In the lab, Y4Al2O9 (P21/c) shows a volume of 13.60 Å³/atom (293 K, diffraction).
Task: estimate the r2SCAN result for Y4Al2O9 (P21/c).
Answer: volume 14 Å³/atom

Q: What does LDA give for A15 triniobium aluminide (No. 223)?
A: The volume is 17 Å³/atom.

Q: What does r²SCAN+U give for Li4Ni3Ti5O16 (P2/m)?
A: The volume is 10 Å³/atom.

Q: What does r²SCAN+rVV10 give for Ga4AlSb5 (Imm2)?
A: The volume is 29 Å³/atom.

Measurements on CdBa2Te3 (Pnma) find a volume of 37.20 Å³/atom (293 K, diffraction).
Task: estimate the r²SCAN+rVV10 result for CdBa2Te3 (No. 62).
Answer: volume 37 Å³/atom

In the lab, Zn2GeO4 (R-3) shows a volume of 13.41 Å³/atom (diffraction).
Q: What does r²SCAN+rVV10 give for rhombohedral zinc germanate?
A: The volume is 13 Å³/atom.

Task: estimate the r2SCAN result for Y5Ge2Sb2 (Cmce).
Answer: volume 27 Å³/atom

Task: estimate the r2SCAN result for Nb2SrRbO6 (No. 123).
Answer: volume 13 Å³/atom

Task: estimate the r2SCAN result for AlGa3Mg3 (No. 44).
Answer: volume 19 Å³/atom

Task: estimate the r2SCAN result for Ca3PdZn2 (Pnma).
Answer: volume 26 Å³/atom

Task: estimate the r²SCAN+rVV10 result for RhCaAs2 (No. 63).
Answer: volume 20 Å³/atom

Task: estimate the r2SCAN result for Ni8Fe3 (No. 12).
Answer: volume 11 Å³/atom

Task: estimate the r2SCAN result for Fe13Re3 (No. 38).
Answer: volume 12 Å³/atom

Measurements on InCa2N (Cmcm) find a volume of 22.16 Å³/atom (diffraction).
Task: estimate the r²SCAN+rVV10 result for InCa2N (No. 63).
Answer: volume 22 Å³/atom

Task: estimate the r2SCAN result for Pd6HfSc (No. 123).
Answer: volume 16 Å³/atom

Measurements on BaZn2(AsO4)2 (P21/c) find a volume of 15.90 Å³/atom (diffraction).
Q: What does r2SCAN give for BaZn2(AsO4)2 (P21/c)?
A: The volume is 16 Å³/atom.